DFT results

At the r2SCAN+U level, orthorhombic B3 La1 Ni1 O7 (Cmme, #67) shows a bulk over shear modulus of 1.69, a longitudinal sound speed of 8.47 km/s, a transverse sound speed of 4.87 km/s, a mean sound speed of 5.41 km/s, a Debye temperature of 771 K and a minimum lattice thermal conductivity of 2.3 W/(m K). According to r²SCAN, tetragonal Ca2 Pd3 Rh1 Sn4 (P-4m2, #115) (remark: metallic, and in good metals electrons carry most of the heat) has a bulk over shear modulus of 4.03, a longitudinal sound speed of 3.93 km/s, a transverse sound speed of 1.70 km/s, a mean sound speed of 1.92 km/s, a Debye temperature of 204 K and a minimum lattice thermal conductivity of 0.52 W/(m K). According to r²SCAN, Li2W2O7 (P-1) has a bulk over shear modulus of 2.14, a longitudinal sound speed of 4.14 km/s, a transverse sound speed of 2.22 km/s, a mean sound speed of 2.48 km/s, a Debye temperature of 320 K and a minimum lattice thermal conductivity of 0.89 W/(m K). At the r²SCAN level, LaMn2GeP (I4mm) (remark: metallic, and in good metals electrons carry most of the heat) shows a bulk over shear modulus of 1.35, a longitudinal sound speed of 4.85 km/s, a transverse sound speed of 2.96 km/s, a mean sound speed of 3.27 km/s, a Debye temperature of 367 K and a minimum lattice thermal conductivity of 0.85 W/(m K). At the r²SCAN level, La5Pd2In19 (P4/mmm) (remark: metallic, and in good metals electrons carry most of the heat) shows a bulk over shear modulus of 1.89, a longitudinal sound speed of 3.67 km/s, a transverse sound speed of 2.04 km/s, a mean sound speed of 2.27 km/s, a Debye temperature of 229 K and a minimum lattice thermal conductivity of 0.49 W/(m K). At the r²SCAN level, monoclinic In1 La3 Sn3 (C2/m, #12) (remark: metallic, and in good metals electrons carry most of the heat) shows a bulk over shear modulus of 2.04, a longitudinal sound speed of 3.73 km/s, a transverse sound speed of 2.03 km/s, a mean sound speed of 2.26 km/s, a Debye temperature of 215 K and a minimum lattice thermal conductivity of 0.44 W/(m K). At the r²SCAN level, layered perovskite Na2Eu2Ti3O10 shows a bulk over shear modulus of 1.96, a longitudinal sound speed of 6.44 km/s, a transverse sound speed of 3.55 km/s, a mean sound speed of 3.96 km/s, a Debye temperature of 513 K and a minimum lattice thermal conductivity of 1.4 W/(m K). At the r²SCAN level, rhombohedral Fe1 Hf2 Mn3 (R-3m, #166) (remark: metallic, and in good metals electrons carry most of the heat) shows a bulk over shear modulus of 1.37, a longitudinal sound speed of 4.46 km/s, a transverse sound speed of 2.71 km/s, a mean sound speed of 2.99 km/s, a Debye temperature of 359 K and a minimum lattice thermal conductivity of 0.89 W/(m K). At the r²SCAN level, rhombohedral C2 F1 Sc4 (R-3m, #166) (remark: metallic, and in good metals electrons carry most of the heat) shows a bulk over shear modulus of 1.84, a longitudinal sound speed of 6.86 km/s, a transverse sound speed of 3.85 km/s, a mean sound speed of 4.28 km/s, a Debye temperature of 517 K and a minimum lattice thermal conductivity of 1.3 W/(m K). As measured, InBi (P4/nmm) has a Debye temperature of 139.8 K (calorimetric, low-temperature specific heat). According to r2SCAN+rVV10, InBi (Immm) (remark: metallic, and in good metals electrons carry most of the heat) has a bulk over shear modulus of 2.26, a longitudinal sound speed of 2.98 km/s, a transverse sound speed of 1.57 km/s, a mean sound speed of 1.76 km/s, a Debye temperature of 170 K and a minimum lattice thermal conductivity of 0.36 W/(m K). At the r²SCAN level, Ho3Ga5O12 garnet shows a bulk over shear modulus of 1.97, a longitudinal sound speed of 6.37 km/s, a transverse sound speed of 3.50 km/s, a mean sound speed of 3.90 km/s, a Debye temperature of 516 K and a minimum lattice thermal conductivity of 1.5 W/(m K). According to r²SCAN, monoclinic Eu3 Ga2 (C2/c, #15) (remark: metallic, and in good metals electrons carry most of the heat) has a bulk over shear modulus of 2.11, a longitudinal sound speed of 2.81 km/s, a transverse sound speed of 1.51 km/s, a mean sound speed of 1.69 km/s, a Debye temperature of 165 K and a minimum lattice thermal conductivity of 0.35 W/(m K). At the r2SCAN+rVV10 level, hexagonal Bi3 Sr5 (P63/mcm, #193) (remark: metallic, and in good metals electrons carry most of the heat) shows a bulk over shear modulus of 1.42, a longitudinal sound speed of 3.22 km/s, a transverse sound speed of 1.94 km/s, a mean sound speed of 2.14 km/s, a Debye temperature of 190 K and a minimum lattice thermal conductivity of 0.35 W/(m K). According to r²SCAN, orthorhombic Ag1 K1 Np1 S3 (Cmcm, #63) has a bulk over shear modulus of 1.73, a longitudinal sound speed of 3.33 km/s, a transverse sound speed of 1.90 km/s, a mean sound speed of 2.12 km/s, a Debye temperature of 215 K and a minimum lattice thermal conductivity of 0.46 W/(m K). At the r²SCAN level, WFe2Pt (I-4m2) (remark: metallic, and in good metals electrons carry most of the heat) shows a bulk over shear modulus of 2.76, a longitudinal sound speed of 4.82 km/s, a transverse sound speed of 2.38 km/s, a mean sound speed of 2.67 km/s, a Debye temperature of 334 K and a minimum lattice thermal conductivity of 0.94 W/(m K). At the r²SCAN level, monoclinic Er1 K1 P2 S7 (P21/c, #14) shows a bulk over shear modulus of 1.86, a longitudinal sound speed of 3.63 km/s, a transverse sound speed of 2.03 km/s, a mean sound speed of 2.26 km/s, a Debye temperature of 233 K and a minimum lattice thermal conductivity of 0.51 W/(m K). According to r²SCAN, CaNi2Pt3 (P6/mmm) (remark: metallic, and in good metals electrons carry most of the heat) has a bulk over shear modulus of 2.07, a longitudinal sound speed of 4.63 km/s, a transverse sound speed of 2.51 km/s, a mean sound speed of 2.80 km/s, a Debye temperature of 329 K and a minimum lattice thermal conductivity of 0.83 W/(m K). According to r²SCAN, tetragonal Cu1 P2 Sm1 (I4/mmm, #139) (remark: metallic, and in good metals electrons carry most of the heat) has a bulk over shear modulus of 1.58, a longitudinal sound speed of 5.56 km/s, a transverse sound speed of 3.26 km/s, a mean sound speed of 3.61 km/s, a Debye temperature of 414 K and a minimum lattice thermal conductivity of 0.99 W/(m K). According to r²SCAN, NiRhSe6 (P-1) has a bulk over shear modulus of 1.32, a longitudinal sound speed of 3.54 km/s, a transverse sound speed of 2.17 km/s, a mean sound speed of 2.40 km/s, a Debye temperature of 251 K and a minimum lattice thermal conductivity of 0.54 W/(m K). According to r²SCAN, orthorhombic Al1 Hf1 Ir1 (Pnma, #62) (remark: metallic, and in good metals electrons carry most of the heat) has a bulk over shear modulus of 4.37, a longitudinal sound speed of 4.23 km/s, a transverse sound speed of 1.77 km/s, a mean sound speed of 2.00 km/s, a Debye temperature of 232 K and a minimum lattice thermal conductivity of 0.65 W/(m K). According to r²SCAN, monoclinic H3 Na1 O6 Se2 (P21/c, #14) has a bulk over shear modulus of 1.88, a longitudinal sound speed of 3.30 km/s, a transverse sound speed of 1.84 km/s, a mean sound speed of 2.05 km/s, a Debye temperature of 267 K and a minimum lattice thermal conductivity of 0.74 W/(m K). According to r2SCAN+rVV10, ZrTiGe2Te2 (P4mm) (remark: metallic, and in good metals electrons carry most of the heat) has a bulk over shear modulus of 1.24, a longitudinal sound speed of 3.92 km/s, a transverse sound speed of 2.44 km/s, a mean sound speed of 2.69 km/s, a Debye temperature of 286 K and a minimum lattice thermal conductivity of 0.63 W/(m K). At the r2SCAN+rVV10 level, antifluorite Rb2Te shows a bulk over shear modulus of 2.54, a longitudinal sound speed of 2.51 km/s, a transverse sound speed of 1.27 km/s, a mean sound speed of 1.43 km/s, a Debye temperature of 115 K and a minimum lattice thermal conductivity of 0.21 W/(m K). At the r²SCAN level, orthorhombic Au2 Cu1 Si1 (Imm2, #44) (remark: metallic, and in good metals electrons carry most of the heat) shows a bulk over shear modulus of 4.40, a longitudinal sound speed of 3.54 km/s, a transverse sound speed of 1.48 km/s, a mean sound speed of 1.67 km/s, a Debye temperature of 195 K and a minimum lattice thermal conductivity of 0.56 W/(m K).